First-principles data

In experiments on CdO (Fm-3m), the highest zone-centre phonon is 262 cm⁻¹ (rocksalt, infrared measurements). According to r²SCAN+rVV10, cadmium oxide [Fm-3m] (remark: without LO-TO splitting) has a maximum zone-center phonon frequency (no LO-TO splitting) of 275 cm^-1.
At the r²SCAN0 level, Zr2InC MAX phase [P6_3/mmc] shows a V/N of 18 Å3/atom.
Experimentally, RbCl (Fm-3m) has a static permittivity of 4.95 (B1, at 0.86 MHz). At the r²SCAN+D3 level, rock-salt rubidium chloride shows a static relative permittivity of 5.
As measured, LuN (Fm-3m) has a smallest direct gap of 1.6 eV (optical interband edge). According to an optimally tuned hybrid with spin-orbit coupling, B1 lutetium nitride (on the r2SCAN structure) has a theoretical E_g (direct) of 1.25 eV.
According to SCAN, Na3Si17 [Fd-3m] has a heat of formation of 0.0 eV/atom.
In experiments on CeIn3 (Pm-3m), the ordered moment is 0.65 μB (AuCu3 type, for Ce). At the revPBE+D3 level, CeIn3 [Pm-3m] shows a site-resolved spin magnetic moment of Ce of 0.72 μ_B.
Experimentally, CaMgSiO4 (Pnma) has a formation enthalpy of -2253.1 kJ/mol (monticellite, 298 K). At the B3LYP level, monticellite (calcium magnesium orthosilicate) shows a heat of formation of -3.2 eV/atom.
According to PBEsol, molybdenum tribromide [Pmmn] has a theoretical band gap of 1.1 eV.
According to r²SCAN+rVV10, potassium hexafluoroyttrate [P2_1/c] has an E_coh of 4.85 eV/atom.
According to PBE, zircon-type gadolinium vanadate (remark: in its own antiferromagnetic order) has a net magnetic moment μ of 0.0 μB/atom.
Experiment gives BaFe2Se3 (Pnma) a volume of 24.50 Å³/atom (5 K, diffraction). According to vdW-DF3-opt2, BaFe2Se3 [Pnma] has a V/N of 23 Å3/atom.
Experimentally, SbSeI (Pnma) has an optical gap of 1.63 eV (optical absorption). At the DD-r²SCANH with spin-orbit coupling level, SbSeI [Pnma] (on the r2SCAN+rVV10 structure) shows a theoretical band gap of 1.9 eV.
Experimentally, CdSO4 (Pmn21) has a formation enthalpy of -926.17 kJ/mol (298 K). According to optB88-vdW, alpha-CdSO4 [Pmn21] has a heat of formation of -1.5 eV/atom.
At the HSE06 level, Y5Pb3 [P63/mcm] shows a V/N of 29 Å3/atom.
Experimentally, V2O3 (R-3c) has a shear modulus of 81.2 GPa (α-Al2O3 type (trigonal), single crystal, 298 K, Hill average, ultrasonic pulse), a Poisson's ratio of 0.294 (α-Al2O3 type (trigonal), single crystal, 298 K, Hill average, ultrasonic pulse), a C11 of 216 GPa (trigonal, single crystal, 293 K, ultrasonic), a C12 of 71.5 GPa (high-temperature metallic phase, 298 K) and a C13 of 150 GPa (high-temperature metallic phase, 273 K). According to PBE0, corundum-type V2O3 [R-3c] has a shear modulus of a randomly oriented polycrystal of 97.5 GPa, an isotropic Young's modulus of 256 GPa, an isotropic Poisson ratio ν of 0.313, a second-order elastic constant C11 of 357 GPa, a second-order elastic constant C12 of 157 GPa and a second-order elastic constant C13 of 167 GPa.
At the revPBE level, Heusler Rh2MnGe [Fm-3m] shows a V/N of 14 Å3/atom.